orthorhombic tantala [Cmmm, No. 65], started as Cmmm by LDA => E_form -3.19 eV atom⁻¹ [measured: Ta2O5 (phase not stated): formation enthalpy -488.8 kcal/mol (298 K, combustion calorimetry)]
WMoPt2 [Pm] by GGA-PBEsol => E_form -0.21 eV atom⁻¹
VMoS4 [C2/m] by GGA-PBE (remark: doubtful: it includes the strain energy of another functional's geometry) => E_form -0.81 eV atom⁻¹
orthorhombic PbZnNa2O4 [C222_1, No. 20] by MACE-MPA-0+D3(BJ) (machine-learned potential) => E_form -1.45 eV atom⁻¹
orthorhombic lithium metasilicate [Cmc2_1, No. 36] by GGA-PBEsol => E_form -2.62 eV atom⁻¹ [measured: formation enthalpy -1648.1 kJ/mol (298 K)]
tetragonal NiCoLi2O4 [I-4m2, No. 119] by GGA-PBEsol => E_form -1.41 eV atom⁻¹
LaZn5 [P6/mmm] by PET-OMat-S (machine-learned potential) => E_form -0.32 eV atom⁻¹ [measured: formation enthalpy -188 kJ/mol (give or take 0.039, at 298 K, by solution calorimetry in tin)]
cubic Ru3Si [Fm-3m, No. 225] by SevenNet-l3i5 (machine-learned potential) => E_form -0.11 eV atom⁻¹
tetragonal ScNaRbCsF6 [P4/nmm, No. 129] by GGA-PBEsol => E_form -3.34 eV atom⁻¹
orthorhombic CrI2O7 [Cmcm, No. 63] by PBE+U => E_form -1.14 eV atom⁻¹
monoclinic CrVB7C [Pm, No. 6] by GGA-PBEsol => E_form -0.25 eV atom⁻¹
rhombohedral Ru2BiTiO6 [R3, No. 146] by GGA-PBEsol (remark: doubtful: it includes the strain energy of another functional's geometry) => E_form -1.46 eV atom⁻¹
Hf2TiN3 [I4/mmm] by r²SCAN (remark: doubtful: it includes the strain energy of another functional's geometry) => E_form -1.98 eV atom⁻¹
orthorhombic Tl2CoO4 [Cmcm, No. 63] by PBE+U => E_form -1.07 eV atom⁻¹
Li2ScAlO4 [P-3m1] by r²SCAN => E_form -2.84 eV atom⁻¹
trigonal ordered WSe1.5Te0.5 [P3m1, No. 156] by r2SCAN+rVV10 (remark: doubtful: it includes the strain energy of another functional's geometry) => E_form -0.44 eV atom⁻¹